When RbBe2BO3F2 [R32] (-3% uniaxial strain along [0001]) is calculated with DFT-LDA, the computed VBM–CBM gap is 5.98 eV. In the lab, unstrained RbBe2BO3F2 (R32) shows an optical gap of 7.75 eV (UV absorption edge).

We ran PBE+D3 on hexagonal Li3P [P63/mmc] and found that its computed VBM–CBM gap is 0.64 eV.

When a sheet of NbMoS4 is calculated with DFT (PBEsol), the computed VBM–CBM gap is 0.00 eV.

We ran HSE06@PBE on orthorhombic HfO8Si2Sn [#44] and found that its computed VBM–CBM gap is 4.84 eV.

We ran DFT (PBEsol) on orthorhombic O4SiTe [#65] (remark: doubtful) and found that its computed VBM–CBM gap is 0.22 eV.

When tetragonal Al2BaHfO6 [#123] (under 2.5 GPa pressure) is calculated with revTPSS, the computed VBM–CBM gap is 2.08 eV.

When tetragonal CdO2Zn [#115] (under uniaxial strain of -0.75% in the [100] direction) is calculated with DFT-LDA, the computed VBM–CBM gap is 0.00 eV.

We ran DFT (PBE) on tetragonal CuO4Sn2Zn [#99] and found that its computed VBM–CBM gap is 0.00 eV.

We ran PBEsol+D3(BJ) on In2Al2As3P [Pmm2] and found that its computed VBM–CBM gap is 0.94 eV.

We ran PBE+D3(BJ) on monoclinic Cl8HfSn [#3] (under uniaxial strain of -1.5% in the [100] direction) and found that its computed VBM–CBM gap is 2.45 eV.

We ran DFT (PBE) on orthorhombic AlAs2Ga3N2 [#35] and found that its computed VBM–CBM gap is 0.00 eV.

When orthorhombic O6Si2Zr [#21] (under 4.5 GPa pressure) is calculated with HSE06@PBE, the computed VBM–CBM gap is 6.83 eV.